Simulation summary

- UP2S7 (space group Fddd): r²SCAN+rVV10 total magnetic moment per atom 0.20 μB/atom
- Hf₂NbFe₅B₂ (space group P4/mbm, tetragonal): r²SCAN total magnetic moment per atom 0.11 μB/atom
- ZrTiBi (space group P4/nmm): r²SCAN total magnetic moment per atom 0.00 μB/atom
- Ce7IrBr12 (space group R-3): r²SCAN+U total magnetic moment per atom 0.20 μB/atom
- AgVI₄ (space group C2/m, monoclinic): r²SCAN+U+rVV10 total magnetic moment per atom 0.33 μB/atom
- CuH2C10O4F12 (space group P-1): r²SCAN+rVV10 total magnetic moment per atom 0.03 μB/atom
- Ag₂HgCl₆ (space group P2₁/c, monoclinic): r²SCAN+rVV10 total magnetic moment per atom 0.00 μB/atom
- CaFeO₂I (space group C2/m, monoclinic): r²SCAN+U total magnetic moment per atom 0.00 μB/atom
- Ni₉RuGa₂ (space group P4/mmm, tetragonal): r²SCAN total magnetic moment per atom 0.50 μB/atom
- Sc₅Zn₄In (space group P4/mmm, tetragonal): r²SCAN total magnetic moment per atom 0.00 μB/atom
- V₁₁Co (space group Immm, orthorhombic): r²SCAN total magnetic moment per atom 0.05 μB/atom
- mullite-type Bi₂Fe₄O₉: r²SCAN+U total magnetic moment per atom 0.00 μB/atom
- V₆Mn₅Ru (space group Immm, orthorhombic): r²SCAN total magnetic moment per atom 0.08 μB/atom
- Cu₂CrTe₄ (space group I-42m, tetragonal): r²SCAN+rVV10 total magnetic moment per atom 0.00 μB/atom
- Ti4CuSnC2 (space group P-6m2): r²SCAN total magnetic moment per atom 0.09 μB/atom
- Ag₂HgAuF₈ (space group P-1, triclinic): r²SCAN total magnetic moment per atom 0.08 μB/atom
- PuTa₃O₁₀ (space group Fddd, orthorhombic): r²SCAN+U total magnetic moment per atom 0.21 μB/atom
- KTlRuO₄ (space group P-1, triclinic): r²SCAN+rVV10 total magnetic moment per atom 0.00 μB/atom
- Cs₃PbCo₂F₉ (space group P-3m1, trigonal): r²SCAN+U total magnetic moment per atom 0.00 μB/atom
- Ag₅CuF₈ (space group I-4, tetragonal): r²SCAN total magnetic moment per atom 0.14 μB/atom
- Y₂BiFeO₇ (space group Imma, orthorhombic): r²SCAN+U total magnetic moment per atom 0.00 μB/atom
- Ti₂MnIr₂AgAl₂ (space group P-4m2, tetragonal): r²SCAN total magnetic moment per atom 0.00 μB/atom
- Ti2FeRu2Rh3B2 (space group Pbam): r²SCAN total magnetic moment per atom 0.45 μB/atom [expt.: Ti2FeRu2Rh3B2 (P4/mbm): saturation moment per atom = 0.22 μB (5 K, at 7 T)]
- CoV₂S₄ (space group C2/m, monoclinic): r²SCAN total magnetic moment per atom 0.14 μB/atom
- Co₁₀Ge₃O₁₆ (space group R-3m, rhombohedral): r²SCAN+U total magnetic moment per atom 0.41 μB/atom
- VCrPt₆ (space group P-6m2, hexagonal): r²SCAN total magnetic moment per atom 0.15 μB/atom
- Sc₂FeRuRh₄B₂ (space group P4/mbm, tetragonal): r²SCAN total magnetic moment per atom 0.43 μB/atom [expt.: Sc2FeRuRh4B2 (phase not stated): saturation moment per atom = 0.31 μB (4 K, at 2 T)]
- VMnCoGa (space group P-43m, cubic): r²SCAN total magnetic moment per atom 0.01 μB/atom [expt.: VMnCoGa (alloy, Fm-3m): saturation moment per atom = 0.0925 μB (5 K, magnetization)]
- La₃Ag₂In (space group P-3m1, trigonal): r²SCAN total magnetic moment per atom 0.07 μB/atom
- MgCr₂Te₄ (space group Fd-3m, cubic): r²SCAN+rVV10 total magnetic moment per atom 0.86 μB/atom
- Sc2Co3Ge4 (space group Cmce): r²SCAN total magnetic moment per atom 0.00 μB/atom
- Cr₂MnFe (space group F-43m, cubic): r²SCAN total magnetic moment per atom 0.75 μB/atom